Relaxed structures from a DFT study of Ag on Pb's site in Pb2ZrTiO6 (R3m)

They can include metastable forms and reference structures, such as a clean host or a free molecule. Learned potentials proposed many of the starting structures, and made any amorphous part.

A periodic cell (AgO36Pb11Ti6Zr6, charge -1), relaxed in r2SCAN with forces of up to 0.20 eV/Å left:
60
Lattice="5.7339 -6.621 -4.7477 -2.867 8.2762 -4.7477 5.7339 6.621 4.7477" pbc="T T T"
O 3.025 0.016 -7.478
O 4.285 2.413 -7.526
Ti 2.814 1.677 -6.262
O 5.672 -1.671 -5.306
O 4.375 0.884 -5.278
O 4.336 5.711 -5.305
O 1.472 5.845 -5.302
O 7.161 5.838 -5.258
O 2.895 3.282 -5.244
Pb 5.629 3.357 -4.828
Zr 5.689 0.022 -3.88
Zr 2.824 4.967 -3.884
Zr 8.574 5.052 -3.921
O 7.134 -1.013 -2.861
O 4.165 -0.878 -2.874
O 4.403 4.098 -2.864
O 7.144 4.052 -2.877
O 3.069 6.722 -2.867
O 1.485 8.943 -2.853
O 4.189 9.181 -2.901
O 5.792 1.741 -2.829
O 1.342 4.102 -2.841
O 7.222 8.97 -2.767
Pb 5.899 -3.191 -2.46
Pb 2.657 1.639 -2.487
Pb 8.499 1.884 -2.512
Pb -0.213 6.766 -2.496
Pb 5.612 6.575 -2.449
Ti 2.892 -1.648 -1.508
Ti 8.667 -1.629 -1.487
Ti -0.022 3.345 -1.509
Ti 5.692 3.281 -1.499
Ti 2.829 8.266 -1.504
O 2.762 -0.006 -0.584
O 10.072 2.411 -0.572
O 7.185 2.527 -0.557
O 5.731 4.979 -0.574
O 4.388 7.526 -0.573
O 2.879 9.909 -0.573
O 8.443 -0.037 -0.517
O 4.353 2.462 -0.503
O 1.456 2.554 -0.543
O 1.531 7.382 -0.495
O 7.278 7.378 -0.452
O 4.382 12.293 -0.547
Pb 5.849 0.038 -0.06
Ag 0.08 0.184 -0.129
Pb 8.509 5.021 -0.093
Pb 5.658 9.929 -0.062
Pb 2.768 4.924 -0.026
Zr 8.722 1.622 0.84
Zr 2.861 1.626 0.864
Zr 5.674 6.589 0.886
O 4.334 10.573 1.849
O 2.822 3.376 1.885
O 8.543 3.379 1.87
O 7.191 5.682 1.9
O 4.123 5.777 1.89
O 5.873 8.331 1.905
Pb 5.991 3.212 2.228

A periodic cell (AgO36Pb11Ti6Zr6, charge +1), relaxed in r2SCAN with forces of up to 0.35 eV/Å left:
60
Lattice="5.7339 -6.621 -4.7477 -2.867 8.2762 -4.7477 5.7339 6.621 4.7477" pbc="T T T"
O 4.286 2.361 -7.669
O 3.055 -0.04 -7.385
Ti 2.824 1.612 -6.198
O 5.637 -1.697 -5.315
O 4.405 0.964 -5.306
O 2.869 3.289 -5.294
O 4.303 5.785 -5.293
O 7.138 5.773 -5.284
O 1.482 5.868 -5.269
Pb 2.925 8.106 -4.85
Pb 5.707 3.352 -4.828
Ag 5.785 -5.364 -4.269
Zr 5.678 0.024 -3.92
Zr 2.826 4.878 -3.893
Zr 8.549 5.057 -3.89
O 7.15 -0.973 -2.886
O 4.234 -0.911 -2.86
O 4.435 4.121 -2.878
O 7.088 4.13 -2.875
O 3.041 6.697 -2.865
O 7.276 8.911 -2.933
O 5.859 1.743 -2.836
O 1.496 8.974 -2.776
O 4.196 9.142 -2.833
O 1.415 4.071 -2.722
Pb -0.238 6.732 -2.582
Pb 2.615 1.504 -2.532
Pb 8.491 1.555 -2.526
Pb 5.597 6.435 -2.511
Pb 5.724 -2.988 -2.399
Pb 3 11.482 -2.418
Ti -0.047 3.438 -1.692
Ti 8.65 -1.676 -1.5
Ti 2.831 -1.639 -1.472
Ti 5.739 3.273 -1.531
Ti 2.835 8.201 -1.5
O 2.921 -0.012 -0.563
O 8.388 -0.009 -0.601
O 10.136 2.288 -0.581
O 7.245 2.574 -0.563
O 5.755 4.982 -0.567
O 4.393 7.508 -0.561
O 2.934 9.9 -0.551
O 1.394 2.369 -0.548
O 4.36 2.507 -0.524
O 1.556 7.346 -0.473
O 7.248 7.441 -0.466
O 4.361 12.34 -0.53
Pb 5.529 9.77 -0.204
Pb 8.505 4.906 -0.087
Pb 2.785 4.947 -0.049
Zr 8.539 1.607 0.826
Zr 3.042 1.659 0.837
Zr 5.678 6.555 0.888
O 5.846 8.361 1.815
O 2.868 3.385 1.877
O 8.596 3.364 1.872
O 4.102 5.809 1.879
O 7.268 5.762 1.906
O 4.365 10.624 1.859

A periodic cell (AgO36Pb11Ti6Zr6, charge -3), relaxed in r2SCAN with forces of up to 0.17 eV/Å left:
60
Lattice="5.7339 -6.621 -4.7477 -2.867 8.2762 -4.7477 5.7339 6.621 4.7477" pbc="T T T"
O 4.224 2.486 -7.465
Pb 2.905 4.882 -7.137
Ti 2.855 1.663 -6.275
O 5.709 -1.637 -5.296
O 4.315 0.793 -5.266
O 1.428 5.765 -5.291
O 4.303 5.753 -5.293
O 7.15 5.755 -5.314
O 2.863 3.308 -5.218
Pb -0.02 3.376 -4.793
Pb 5.727 3.367 -4.78
Zr 5.721 0.001 -3.871
Zr 2.864 4.98 -3.873
Zr 8.592 5.05 -3.907
O 7.24 -0.88 -2.858
O 5.723 1.76 -2.854
O 7.08 4.102 -2.875
O 2.868 6.747 -2.873
O 1.489 9.064 -2.876
O 4.195 9.099 -2.885
O 4.19 -0.835 -2.838
O 1.323 4.138 -2.848
O 4.378 4.11 -2.833
O 8.579 6.694 -2.769
O 7.199 9.088 -2.692
Pb 2.853 1.628 -2.413
Pb 8.619 1.694 -2.417
Pb 5.799 6.608 -2.382
Pb -0.035 6.651 -2.385
Ti 2.882 -1.677 -1.539
Ti 8.597 -1.659 -1.535
Ti -0.011 3.323 -1.53
Ti 5.733 3.296 -1.513
Ti 2.872 8.271 -1.509
O 2.834 0.005 -0.559
O 8.605 0.001 -0.552
O 1.44 2.515 -0.564
O 7.165 2.462 -0.555
O 10.027 2.492 -0.551
O 1.432 7.45 -0.552
O 2.866 9.942 -0.564
O 4.297 2.472 -0.542
O 5.75 4.972 -0.537
O 7.166 7.38 -0.497
O 4.296 7.452 -0.549
O 4.317 12.345 -0.549
Pb 8.582 5.008 -0.061
Pb 5.741 0.059 -0.009
Pb 2.838 4.911 -0.03
Zr 2.789 1.604 0.849
Zr 8.679 1.621 0.849
Zr 5.727 6.619 0.889
O 2.811 3.401 1.847
O 8.6 3.412 1.851
O 4.188 5.744 1.882
O 7.22 5.738 1.921
O 5.718 8.384 1.885
O 4.345 10.703 1.877
Pb 5.782 3.258 2.315
Ag 5.726 6.641 4.594

A periodic cell (AgO36Pb11Ti6Zr6, charge -2, atomic moments summing to 0.9 μB), relaxed in r2SCAN with forces of up to 0.19 eV/Å left:
60
Lattice="5.7339 -6.621 -4.7477 -2.867 8.2762 -4.7477 5.7339 6.621 4.7477" pbc="T T T"
O 3.021 0.018 -7.487
O 4.273 2.423 -7.516
Ti 2.823 1.669 -6.268
O 5.676 -1.657 -5.301
O 4.384 0.88 -5.256
O 4.343 5.703 -5.306
O 1.478 5.85 -5.29
O 7.166 5.851 -5.259
O 2.893 3.301 -5.235
Pb 5.635 3.356 -4.821
Zr 5.695 0.016 -3.88
Zr 2.826 4.963 -3.893
Zr 8.577 5.05 -3.937
O 7.14 -1.021 -2.857
O 4.164 -0.862 -2.871
O 4.41 4.099 -2.86
O 7.139 4.055 -2.88
O 3.077 6.729 -2.87
O 1.48 8.945 -2.865
O 4.178 9.193 -2.904
O 5.803 1.738 -2.826
O 1.341 4.123 -2.84
O 7.194 8.987 -2.739
Pb 2.651 1.63 -2.485
Pb 8.512 1.896 -2.512
Pb -0.204 6.755 -2.464
Pb 5.882 -3.227 -2.44
Pb 5.637 6.584 -2.443
Ti 2.893 -1.656 -1.526
Ti 8.657 -1.632 -1.499
Ti 5.686 3.284 -1.507
Ti -0.024 3.357 -1.531
Ti 2.832 8.258 -1.518
O 2.767 0.004 -0.581
O 10.074 2.393 -0.573
O 7.193 2.525 -0.561
O 5.727 4.979 -0.568
O 4.396 7.54 -0.571
O 2.871 9.925 -0.582
O 8.45 -0.042 -0.503
O 4.354 2.463 -0.498
O 1.467 2.553 -0.534
O 7.261 7.343 -0.453
O 1.527 7.382 -0.5
O 4.379 12.28 -0.544
Pb 5.839 0.042 -0.054
Ag 0.067 0.149 -0.13
Pb 8.512 5.036 -0.097
Pb 5.651 9.929 -0.083
Pb 2.769 4.905 -0.026
Zr 8.731 1.622 0.827
Zr 2.845 1.62 0.854
Zr 5.674 6.594 0.877
O 2.841 3.374 1.887
O 8.563 3.386 1.871
O 7.181 5.687 1.91
O 4.118 5.786 1.885
O 5.881 8.337 1.896
O 4.318 10.571 1.851
Pb 5.974 3.197 2.227

A periodic cell (AgO36Pb11Ti6Zr6, atomic moments summing to 0.9 μB), relaxed in r2SCAN with forces of up to 0.12 eV/Å left:
60
Lattice="5.7339 -6.621 -4.7477 -2.867 8.2762 -4.7477 5.7339 6.621 4.7477" pbc="T T T"
O 4.327 2.335 -7.593
O 3.022 -0.023 -7.414
Ti 2.811 1.62 -6.207
O 5.673 -1.699 -5.308
O 4.386 0.909 -5.286
O 2.901 3.282 -5.268
O 1.481 5.839 -5.299
O 4.304 5.768 -5.309
O 7.14 5.79 -5.277
Pb 5.664 3.346 -4.818
Ag 5.783 -5.606 -4.431
Zr 5.686 0.017 -3.908
Zr 2.819 4.909 -3.893
Zr 8.552 5.053 -3.901
O 7.153 -0.994 -2.882
O 4.24 -0.934 -2.865
O 4.422 4.116 -2.87
O 7.109 4.096 -2.876
O 3.034 6.705 -2.863
O 4.189 9.146 -2.871
O 5.816 1.731 -2.82
O 1.389 4.082 -2.774
O 7.215 8.921 -2.819
O 1.505 8.984 -2.804
Pb -0.25 6.764 -2.578
Pb 2.621 1.555 -2.518
Pb 8.513 1.642 -2.492
Pb 5.607 6.488 -2.497
Pb 5.756 -3.056 -2.447
Ti -0.047 3.415 -1.646
Ti 8.652 -1.664 -1.504
Ti 2.84 -1.639 -1.49
Ti 5.727 3.27 -1.516
Ti 2.833 8.223 -1.508
O 2.911 -0.013 -0.567
O 8.42 -0.004 -0.593
O 1.457 2.437 -0.582
O 10.062 2.362 -0.616
O 7.216 2.553 -0.558
O 5.755 4.988 -0.574
O 4.4 7.517 -0.574
O 2.938 9.917 -0.571
O 4.37 2.502 -0.494
O 1.549 7.377 -0.479
O 4.366 12.343 -0.537
O 7.268 7.419 -0.437
Pb 5.554 9.805 -0.178
Pb 5.806 -0.103 -0.084
Pb 8.52 4.923 -0.08
Pb 2.757 4.926 -0.042
Zr 8.603 1.604 0.843
Zr 2.971 1.653 0.847
Zr 5.685 6.568 0.891
O 5.837 8.355 1.841
O 4.38 10.637 1.849
O 2.871 3.381 1.889
O 8.569 3.362 1.874
O 7.255 5.742 1.908
O 4.121 5.789 1.881
Pb 5.892 3.188 2.285

A periodic cell (AgO36Pb11Ti6Zr6, charge -1), relaxed in r2SCAN with forces of up to 0.17 eV/Å left:
60
Lattice="5.7339 -6.621 -4.7477 -2.867 8.2762 -4.7477 5.7339 6.621 4.7477" pbc="T T T"
O 3.057 0.116 -7.627
O 4.153 2.593 -7.611
Ti 2.864 1.656 -6.243
O 5.587 -1.638 -5.306
O 4.379 0.959 -5.315
O 2.761 3.302 -5.294
O 4.349 5.706 -5.305
O 1.451 5.901 -5.26
O 7.202 5.891 -5.3
Pb 5.742 3.314 -4.798
Zr 5.668 0.006 -3.862
Zr 2.859 4.925 -3.884
Zr 8.607 4.981 -3.886
O 7.143 -0.984 -2.879
O 0.176 1.763 -2.854
O 5.922 1.764 -2.871
O 4.328 3.965 -2.873
O 7.04 4.209 -2.863
O 3.046 6.704 -2.884
O 4.153 9.176 -2.878
O 4.09 -0.743 -2.847
O 1.283 4.227 -2.826
O 1.437 8.912 -2.84
O 7.187 8.927 -2.842
Pb 5.961 -3.362 -2.518
Pb 8.539 1.702 -2.454
Ag 2.79 1.79 -2.518
Pb 0.006 6.639 -2.465
Pb 5.697 6.591 -2.441
Ti 8.644 -1.661 -1.511
Ti 2.918 -1.631 -1.494
Ti 0.017 3.312 -1.485
Ti 5.701 3.299 -1.502
Ti 2.856 8.283 -1.503
O 8.426 -0.005 -0.565
O 10.068 2.397 -0.565
O 7.213 2.594 -0.558
O 5.632 4.981 -0.58
O 4.373 7.555 -0.565
O 4.35 12.277 -0.582
O 2.661 -0.059 -0.473
O 4.386 2.424 -0.498
O 1.516 7.329 -0.548
O 7.255 7.33 -0.547
O 2.758 9.901 -0.541
O 1.399 2.615 -0.445
Pb 5.829 -0.052 -0.054
Pb 0.114 0.033 -0.063
Pb 8.557 4.949 -0.053
Pb 2.827 4.997 -0.046
Pb 5.719 9.959 -0.039
Zr 2.934 1.643 0.801
Zr 8.652 1.646 0.871
Zr 5.743 6.648 0.889
O 2.875 3.4 1.889
O 8.644 3.399 1.875
O 7.116 5.568 1.888
O 4.131 5.847 1.873
O 4.312 10.587 1.865
Pb 5.903 3.342 2.252

A periodic cell (AgO36Pb11Ti6Zr6, charge +1), relaxed in r2SCAN with forces of up to 0.11 eV/Å left:
60
Lattice="5.7339 -6.621 -4.7477 -2.867 8.2762 -4.7477 5.7339 6.621 4.7477" pbc="T T T"
O 3.019 0.112 -7.648
O 4.148 2.588 -7.623
Ti 2.862 1.655 -6.254
O 2.8 3.313 -5.372
O 4.307 5.756 -5.352
O 5.718 -1.678 -5.291
O 4.369 0.902 -5.337
O 1.363 5.757 -5.251
O 7.162 5.835 -5.271
Pb 5.81 3.163 -4.87
Zr 2.881 5.047 -4.049
Zr 5.617 -0.013 -3.856
Zr 8.62 4.955 -3.901
O 7.221 -0.81 -2.877
O 5.935 1.77 -2.924
O 4.303 3.935 -2.906
O 1.439 3.994 -2.877
O 2.928 6.699 -2.901
O 4.155 -0.886 -2.8
O 7.031 4.207 -2.831
O 7.189 8.931 -2.827
O 1.477 9.015 -2.816
O 4.175 9.1 -2.848
Pb 5.92 -3.414 -2.587
Pb 8.477 1.438 -2.534
Pb -0.023 6.592 -2.465
Pb 5.771 6.62 -2.433
Ag 2.859 2.928 -1.919
Ti 8.679 -1.716 -1.53
Ti 2.877 -1.607 -1.473
Ti -0.155 3.29 -1.537
Ti 5.869 3.332 -1.544
Ti 2.872 8.274 -1.513
O 8.46 -0.018 -0.567
O 4.309 2.342 -0.65
O 1.423 2.404 -0.621
O 4.306 7.429 -0.567
O 7.195 7.38 -0.562
O 4.273 12.304 -0.596
O 7.142 2.493 -0.522
O 10.059 2.476 -0.486
O 5.69 4.928 -0.549
O 1.481 7.386 -0.548
O 2.804 9.875 -0.489
O 2.71 -0.162 -0.342
Pb 0.16 -0.057 -0.104
Pb 5.831 0.02 -0.077
Pb 5.774 9.891 -0.109
Pb 8.559 4.918 0.022
Pb 2.826 5.248 -0.005
Zr 2.921 1.616 0.87
Zr 8.651 1.584 0.872
Zr 5.786 6.661 0.902
O 2.791 3.421 1.859
O 8.519 3.354 1.868
O 7.16 5.637 1.938
O 4.168 5.821 1.896
O 5.647 8.401 1.864
O 4.447 10.772 1.893
Pb 5.971 3.312 2.216

A periodic cell (AgO36Pb11Ti6Zr6, atomic moments summing to 0.9 μB), relaxed in r2SCAN with forces of up to 0.10 eV/Å left:
60
Lattice="5.7339 -6.621 -4.7477 -2.867 8.2762 -4.7477 5.7339 6.621 4.7477" pbc="T T T"
O 3.018 0.113 -7.643
O 4.165 2.573 -7.603
Ti 2.864 1.649 -6.256
O 4.297 5.758 -5.362
O 5.694 -1.667 -5.292
O 4.367 0.899 -5.329
O 2.812 3.304 -5.346
O 1.381 5.777 -5.27
O 7.15 5.831 -5.277
Pb 5.764 3.216 -4.831
Pb 0.037 3.335 -4.818
Zr 2.881 5.021 -3.998
Zr 5.63 -0.012 -3.863
Zr 8.61 4.957 -3.893
O 7.223 -0.831 -2.893
O 5.913 1.767 -2.909
O 4.366 3.999 -2.928
O 1.37 4.07 -2.894
O 2.941 6.705 -2.901
O 4.162 9.111 -2.868
O 4.154 -0.87 -2.812
O 7.063 4.187 -2.815
O 1.459 8.991 -2.809
O 7.199 8.955 -2.825
Pb 5.935 -3.413 -2.576
Pb 8.484 1.484 -2.534
Pb -0.019 6.588 -2.473
Pb 5.744 6.591 -2.426
Ag 2.846 2.681 -2.065
Ti 8.666 -1.701 -1.53
Ti 2.892 -1.609 -1.486
Ti -0.116 3.283 -1.514
Ti 5.822 3.312 -1.52
Ti 2.861 8.278 -1.511
O 8.471 -0.006 -0.578
O 4.382 2.342 -0.565
O 5.697 4.935 -0.55
O 4.311 7.421 -0.578
O 7.206 7.365 -0.564
O 4.29 12.303 -0.594
O 1.349 2.416 -0.533
O 7.17 2.509 -0.54
O 10.024 2.485 -0.511
O 1.497 7.36 -0.546
O 2.817 9.876 -0.499
O 2.711 -0.138 -0.374
Pb 0.182 -0.009 -0.095
Pb 5.81 0.025 -0.075
Pb 8.556 4.906 -0.008
Pb 2.829 5.18 -0.036
Zr 2.93 1.634 0.848
Zr 8.651 1.591 0.87
Zr 5.78 6.665 0.894
O 2.8 3.416 1.867
O 8.523 3.365 1.863
O 7.156 5.643 1.933
O 4.166 5.811 1.877
O 5.682 8.397 1.879
O 4.406 10.748 1.903
Pb 5.971 3.322 2.225

A periodic cell (AgO36Pb11Ti6Zr6, charge -1), relaxed in r2SCAN with forces of up to 0.16 eV/Å left:
60
Lattice="5.7339 -6.621 -4.7477 -2.867 8.2762 -4.7477 5.7339 6.621 4.7477" pbc="T T T"
O 4.272 2.452 -7.528
Ti 2.819 1.678 -6.285
O 5.644 -1.638 -5.366
O 4.306 0.867 -5.3
O 2.871 3.312 -5.309
O 4.328 5.746 -5.335
O 1.441 5.837 -5.343
O 7.164 5.845 -5.328
Pb 5.636 3.339 -4.841
Zr 5.716 0.007 -3.91
Zr 2.812 4.992 -3.915
Zr 8.542 5.032 -3.937
O 7.157 -0.966 -2.89
O 4.149 -0.856 -2.913
O 5.686 1.74 -2.871
O 1.317 4.107 -2.885
O 4.332 4.065 -2.909
O 7.07 4.07 -2.905
O 2.994 6.735 -2.896
O 1.525 9.024 -2.908
O 4.226 9.126 -2.924
O 8.725 6.662 -2.79
O 7.245 8.992 -2.846
Pb 5.895 -3.258 -2.472
Pb 2.898 1.706 -2.474
Pb 8.61 1.804 -2.502
Pb -0.216 6.65 -2.49
Pb 5.623 6.666 -2.444
Ti 2.879 -1.64 -1.538
Ti 8.647 -1.616 -1.534
Ti 0.007 3.313 -1.542
Ti 5.722 3.324 -1.534
Ti 2.814 8.277 -1.531
O 2.797 0.013 -0.61
O 8.484 0.012 -0.597
O 1.418 2.547 -0.565
O 4.28 2.488 -0.59
O 7.133 2.517 -0.578
O 9.994 2.516 -0.614
O 5.668 4.985 -0.602
O 4.321 7.508 -0.597
O 2.882 9.937 -0.613
O 4.343 12.35 -0.578
O 1.457 7.448 -0.549
O 7.186 7.426 -0.535
Ag 0.142 -0.045 -0.122
Pb 5.824 0.054 -0.081
Pb 2.852 4.921 -0.062
Pb 8.586 4.988 -0.089
Pb 5.64 9.949 -0.075
Zr 2.843 1.613 0.848
Zr 8.717 1.631 0.824
Zr 5.715 6.63 0.865
O 2.819 3.401 1.836
O 8.546 3.398 1.839
O 4.133 5.785 1.838
O 4.319 10.658 1.81
O 7.171 5.685 1.877
O 5.711 8.369 1.878
Pb 5.919 3.256 2.23

A periodic cell (AgO36Pb11Ti6Zr6, charge -1), relaxed in r2SCAN with forces of up to 0.17 eV/Å left:
60
Lattice="5.7339 -6.621 -4.7477 -2.867 8.2762 -4.7477 5.7339 6.621 4.7477" pbc="T T T"
O 4.243 2.457 -7.514
Ti 2.865 1.653 -6.265
O 5.712 -1.651 -5.327
O 4.297 0.83 -5.28
O 2.857 3.313 -5.288
O 1.425 5.781 -5.313
O 4.311 5.77 -5.318
O 7.156 5.767 -5.319
Pb 5.741 3.33 -4.793
Zr 5.734 -0.012 -3.871
Zr 2.865 4.966 -3.872
Zr 8.595 5.028 -3.884
O 4.202 -0.874 -2.867
O 7.246 -0.902 -2.874
O 5.731 1.742 -2.859
O 1.342 4.092 -2.859
O 4.376 4.075 -2.863
O 7.096 4.072 -2.88
O 2.883 6.727 -2.878
O 1.518 9.052 -2.882
O 4.222 9.065 -2.881
O 8.619 6.694 -2.788
O 7.225 9.051 -2.788
Pb 5.771 -3.349 -2.416
Pb 2.89 1.659 -2.434
Pb 8.596 1.723 -2.443
Pb -0.044 6.631 -2.42
Pb 5.748 6.66 -2.408
Ti 2.866 -1.662 -1.508
Ti 8.618 -1.644 -1.504
Ti 0.003 3.294 -1.508
Ti 5.735 3.309 -1.5
Ti 2.862 8.279 -1.506
O 2.872 -0.001 -0.577
O 8.568 0.002 -0.575
O 1.434 2.502 -0.561
O 4.306 2.482 -0.56
O 7.161 2.488 -0.561
O 10.018 2.505 -0.568
O 5.732 4.973 -0.567
O 1.431 7.449 -0.566
O 4.301 7.452 -0.564
O 2.863 9.925 -0.576
O 4.323 12.365 -0.568
O 7.168 7.442 -0.526
Pb 5.75 0.027 -0.029
Pb 2.868 4.927 -0.029
Pb 8.602 4.958 -0.049
Pb 5.721 9.956 -0.042
Zr 2.819 1.611 0.87
Zr 8.665 1.625 0.867
Zr 5.735 6.618 0.894
O 2.854 3.399 1.852
O 8.596 3.406 1.855
O 4.211 5.726 1.883
O 7.232 5.721 1.897
O 5.721 8.37 1.897
O 4.366 10.696 1.862
Pb 5.762 3.299 2.305
Ag 5.75 6.633 4.678

A periodic cell (AgO36Pb11Ti6Zr6, charge -2, atomic moments summing to 0.9 μB), relaxed in r2SCAN with forces of up to 0.16 eV/Å left:
60
Lattice="5.7339 -6.621 -4.7477 -2.867 8.2762 -4.7477 5.7339 6.621 4.7477" pbc="T T T"
O 1.652 2.552 -7.518
O 4.41 2.344 -7.44
Pb 2.875 4.927 -7.123
Ti 2.844 1.637 -6.254
O 5.744 -1.672 -5.267
O 1.489 5.745 -5.265
O 7.194 5.715 -5.284
O 4.318 0.757 -5.219
O 3.051 3.32 -5.228
O 4.349 5.827 -5.249
Pb 2.998 -1.677 -4.78
Pb 5.618 3.299 -4.81
Zr 5.82 -0.024 -3.873
Zr 8.567 5.007 -3.868
Zr 2.83 4.934 -3.843
O 1.664 9.157 -2.857
O 4.286 -0.886 -2.834
O 7.328 -0.859 -2.829
O 5.622 1.737 -2.823
O 1.39 4.022 -2.783
O 7.163 3.996 -2.805
O 4.459 4.186 -2.834
O 2.942 6.717 -2.835
O 4.361 8.976 -2.822
O 8.677 6.673 -2.746
Pb 3.06 1.533 -2.435
Pb 8.742 1.709 -2.417
Pb -0.214 6.633 -2.438
Pb 5.58 6.575 -2.417
Ti 2.878 -1.704 -1.493
Ti 8.637 -1.654 -1.488
Ti 0.074 3.287 -1.48
Ti 5.805 3.3 -1.48
Ti 2.862 8.258 -1.488
O 9.982 2.588 -0.551
O 3.026 0.01 -0.527
O 8.745 0.01 -0.537
O 1.376 2.412 -0.462
O 7.132 2.411 -0.487
O 4.285 2.556 -0.538
O 5.783 4.96 -0.517
O 4.313 7.386 -0.513
O 1.44 7.514 -0.523
O 7.181 7.503 -0.479
O 3.03 9.927 -0.53
O 4.369 12.402 -0.484
Ag 0.056 0.046 -0.084
Pb 5.799 -0.008 -0.011
Pb 2.998 4.896 -0.012
Pb 5.609 9.933 -0.038
Zr 2.857 1.592 0.874
Zr 8.708 1.611 0.884
Zr 5.811 6.606 0.911
O 2.904 3.381 1.897
O 8.663 3.401 1.904
O 4.298 5.658 1.892
O 5.619 8.35 1.942
O 4.41 10.733 1.884
O 7.318 5.79 1.956
Pb 5.685 3.255 2.328

A periodic cell (AgO78Pb25Ti13Zr13, charge -1), relaxed in r2SCAN:
130
Lattice="11.4679 -3.3105 4.7477 8.6009 1.6552 -9.4954 2.867 8.2762 9.4954" pbc="T T T"
O 9.995 2.489 -7.501
Ti 8.605 1.685 -6.271
O 7.209 0.796 -5.286
O 12.939 0.822 -5.304
O 10.084 0.885 -5.269
O 15.808 0.885 -5.312
O 8.573 3.329 -5.283
Pb 11.451 3.286 -4.78
Zr 11.488 0.011 -3.857
Zr 17.296 -0.024 -3.869
Zr 8.622 4.978 -3.858
O 12.988 -0.914 -2.862
O 15.689 -0.812 -2.888
O 5.812 1.76 -2.861
O 11.541 1.763 -2.858
O 17.268 1.758 -2.885
O 7.074 4.149 -2.864
O 10.112 4.059 -2.861
O 12.802 4.151 -2.868
O 18.714 -0.91 -2.791
Pb 14.41 1.62 -2.439
Pb 8.598 1.677 -2.429
Pb 11.51 6.599 -2.422
Ti 14.345 -1.652 -1.494
Ti 5.736 3.331 -1.487
Ti 11.501 3.315 -1.49
Ti 17.225 3.325 -1.5
O 2.852 0.009 -0.565
O 8.584 0.009 -0.57
O 14.324 0.01 -0.578
O 15.819 2.447 -0.573
O 4.341 2.458 -0.563
O 7.203 2.516 -0.57
O 10.077 2.455 -0.563
O 12.95 2.528 -0.561
O 18.687 2.533 -0.579
O 11.46 4.975 -0.569
O 17.208 4.976 -0.576
O 12.948 7.395 -0.573
O 10.061 7.479 -0.566
Pb 11.485 0.02 -0.02
Pb 17.239 0.002 -0.023
Pb 5.735 0.065 -0.022
Pb 8.648 5.008 -0.018
Pb 14.307 4.992 -0.027
Zr 2.826 1.64 0.883
Zr 8.628 1.684 0.882
Zr 14.361 1.67 0.885
Zr 11.482 6.715 0.88
O 11.555 -1.556 1.889
O 10.114 0.726 1.869
O 15.845 0.73 1.882
O 4.391 0.762 1.864
O 7.091 0.823 1.869
O 12.822 0.805 1.868
O 2.939 3.423 1.86
O 8.653 3.428 1.881
O 14.377 3.413 1.884
O 20.116 3.429 1.876
O 7.265 5.737 1.869
O 12.969 5.703 1.852
O 18.701 5.713 1.864
O 9.965 5.782 1.864
O 15.677 5.77 1.876
O 11.585 8.352 1.993
Pb 8.579 -1.61 2.32
Pb 14.312 -1.622 2.325
Pb 5.724 3.305 2.311
Pb 11.527 3.418 2.302
Pb 17.258 3.363 2.316
Pb 8.621 8.306 2.338
Pb 14.24 8.346 2.328
Ti 20.11 4.996 3.249
Ti 5.742 0.004 3.255
Ti 11.478 0.016 3.254
Ti 8.615 4.976 3.253
Ti 14.373 4.994 3.252
O 10.06 -0.837 4.174
O 12.953 -0.771 4.181
O 5.722 1.679 4.165
O 11.454 1.663 4.175
O 17.177 1.673 4.185
O 7.197 4.139 4.18
O 12.931 4.127 4.169
O 18.662 4.126 4.165
O 4.343 4.185 4.169
O 10.075 4.191 4.176
O 15.803 4.192 4.184
O 8.59 6.64 4.173
O 14.295 6.644 4.169
O 19.998 6.64 4.174
Ag 11.506 -3.266 4.636
Pb 8.625 1.637 4.721
Pb 14.353 1.647 4.72
Pb 5.752 6.613 4.724
Pb 11.485 6.672 4.712
Pb 17.275 6.654 4.722
Zr 5.749 3.306 5.627
Zr 11.489 3.329 5.618
Zr 17.225 3.329 5.628
Zr 8.617 8.288 5.639
O 7.253 2.404 6.624
O 12.985 2.404 6.619
O 9.952 2.474 6.614
O 15.683 2.493 6.625
O 5.772 5.071 6.613
O 11.536 5.068 6.635
O 17.286 5.084 6.626
O 4.38 7.371 6.638
O 7.075 7.43 6.621
O 10.117 7.362 6.631
O 12.821 7.432 6.634
Pb 11.5 0.014 7.078
Pb 8.622 4.985 7.07
Pb 14.341 4.983 7.075
Ti 14.357 1.672 7.998
Ti 5.736 6.646 8
Ti 11.486 6.632 8.006
O 12.942 0.8 8.921
O 14.321 3.321 8.933
O 7.198 5.822 8.917
O 10.073 5.762 8.93
O 12.946 5.836 8.938
O 15.811 5.766 8.936
O 18.688 5.842 8.923
Pb 11.445 3.322 9.468
Zr 8.591 4.995 10.377
Zr 14.341 4.97 10.399
O 12.799 4.141 11.391
O 8.683 6.734 11.383
